Simulation summary

tetragonal Pt2AuAl (space group P4/mmm, tetragonal) / HSE12 / stiffness matrix element C33: 302.3 GPa / stiffness matrix element C44: 110.3 GPa / Poisson's ratio (Voigt–Reuss–Hill average): 0.322 / longitudinal wave speed c_L in a polycrystal: 4.438 km s⁻¹ / transverse acoustic velocity v_T in polycrystalline form: 2.276 km s⁻¹ / θ_D from elastic constants: 306.4 K
tetragonal Ta2Ge (space group I4/mcm, tetragonal) / DFT-r2SCAN / intrinsic resistivity at 300 K: 56 μΩ cm [measured: Ta2Ge (phase not stated): resistivity = 330 μΩ cm (298 K)]
tetragonal Sc2InN3 (space group I4/mmm, tetragonal), at 20 GPa / DFT-PBEsol / mean atomic volume: 11 A^3/atom
orthorhombic In2BP3 (space group Imm2, orthorhombic) / MACE-MPA-0+D3(BJ) (machine-learned potential) / θ_D from elastic constants: 291.7 K
trigonal InAl5P3Sb3 (space group P3m1, trigonal) / MACE-MPA-0 (machine-learned potential) / G_H: 25.81 GPa / E_Hill: 68.28 GPa / stiffness matrix element C11: 102.2 GPa / stiffness matrix element C12: 44.97 GPa / stiffness matrix element C13: 42.25 GPa / stiffness matrix element C33: 114.9 GPa
rhombohedral Na2SrGeI6 (space group R3, rhombohedral) / DFT-PBEsol / static dielectric constant: 11
Ba2AuN (space group R-3m) / DFT-PBEsol / bulk elastic modulus: 42 GPa
rhombohedral Cs2AuBr (space group R-3m, rhombohedral) / vdW-DF2 / bulk elastic modulus: 11 GPa
Pd10ZnHg (space group C2/m) / MACE-MPA-0 (machine-learned potential) / mean atomic volume: 16 A^3/atom
YPtAl (space group P-62m) / DFT-PBEsol / intrinsic resistivity at 300 K: 45 μΩ cm
monoclinic Y4VP2Se (space group P2/m, monoclinic) / DFT-HSE06 / DOS within ~0.2 eV of E_F: 0.349 states/eV per atom / spin polarisation in the vicinity of the Fermi level: 14.25 % / largest local magnetic moment (spin contribution): 3.419 μ_B
cubic CdY3C (space group Pm-3m, cubic), on the lattice of MgY3C / DFT-PBEsol (remark: doubtful: the average over energy may be far from the value at the Fermi level itself, and can even change the other way) / DOS within ~0.2 eV of E_F: 1.413 states/eV per atom
cyclohexaselenium (elemental selenium), at 6 GPa / vdW-DF3-opt2 / frequency of the lowest Γ-point optical mode (negative values denote imaginary frequencies): 101.5 cm^-1
Hf3ZrO8 (space group P1) / DFT-PBEsol (remark: doubtful) / hole eff. mass (directional harmonic avg.): 2.790 m_0
MgCN2 (space group P63/mmc), +2.25% shear strain between [1-100] and [0001] / DFT-r2SCAN / calculated bandgap: 4.2 eV
hexagonal ZrNi2Ge (space group P63/mmc, hexagonal) / DFT-PBEsol / E_f: -0.7 eV atom⁻¹
TiCrSn2O8 (space group Immm) / DFT-r2SCAN (remark: doubtful: the cell and its end members may not have kept one structure) / formation energy referenced to the Cmmm phases of CrSnO4 and TiSnO4: 12.05 meV atom⁻¹
tetragonal NbMoV4 (space group I-4m2, tetragonal) / DFT-HSE06 / calculated bandgap: 0.0 eV
orthorhombic Ca3SiO (space group Imma, orthorhombic) / DFT-PBEsol / mean atomic volume: 20 A^3/atom [measured: Ca3SiO (Pnma): volume = 20.98 Å³/atom (diffraction)]
K2TeBr4I2 (space group I4/m), -1.5% biaxial strain in the (001) plane / mTASK / calculated bandgap: 2.6 eV
CdMg3S2Te2 (space group Pm), -1.5% biaxial strain in the (001) plane / DFT-r2SCAN / frequency of the lowest Γ-point optical mode (negative values denote imaginary frequencies): 42.20 cm^-1 / direction-averaged optical dielectric constant: 4.915 / polarization-averaged long-wavelength refractive index: 2.217
monoclinic Pb2Sn3HgSe6 (space group Cm, monoclinic) / r²SCAN+SOC / calculated E_g^dir: 0.480 eV
Cs4K2Rb2Se3S (space group Fmm2) / HISS / mean atomic volume: 44 A^3/atom
monoclinic Ag4SiGeS6 (space group Cm, monoclinic) / DFT (LDA) / E_f: -0.4 eV atom⁻¹
LaGaIn2O6 (space group R-3) / QSGW / calculated bandgap: 5.3 eV
AlTe (space group F-43m) / r²SCAN+D3(BJ) / calculated bandgap: 0.0 eV
tetragonal Cs4BaSr3Bi4 (space group I-42m, tetragonal), -1.6% biaxial strain in the (001) plane / PET-OMat-S (machine-learned potential) / mean atomic volume: 52 A^3/atom
monoclinic K2LuGaO4 (space group P2/m, monoclinic), on the lattice of K2LuInO4 / optB88-vdW / calculated E_g^dir: 1.773 eV
half-Heusler magnesium silver antimonide / DFT-r2SCAN / DOS within ~0.4 eV of E_F: 0.117 states/eV per atom
half-Heusler TiCoSb (space group F-43m), +1.6% biaxial strain in the (001) plane / DFT-PBEsol / density ρ: 7.544 g/cm3 / avg. NN distance r_NN: 2.538 Å / distance from titanium to the closest atom in its first coordination shell: 2.538 Å / distance from titanium to the furthest atom in its first coordination sphere: 2.538 Å / (001) out-of-plane strain: -0.979 %
monoclinic MgCdNb2S7 (space group C2, monoclinic) / DFT-HSE06 (remark: doubtful: the cell and its end members may not have kept one structure) / formation energy referenced to the C2/m phases of Mg2Nb2S7 and Cd2Nb2S7: 8.834 meV atom⁻¹
orthorhombic Al2PAs (space group Pmc21, orthorhombic), at 6 GPa / DFT-r2SCAN / mean atomic volume: 20 A^3/atom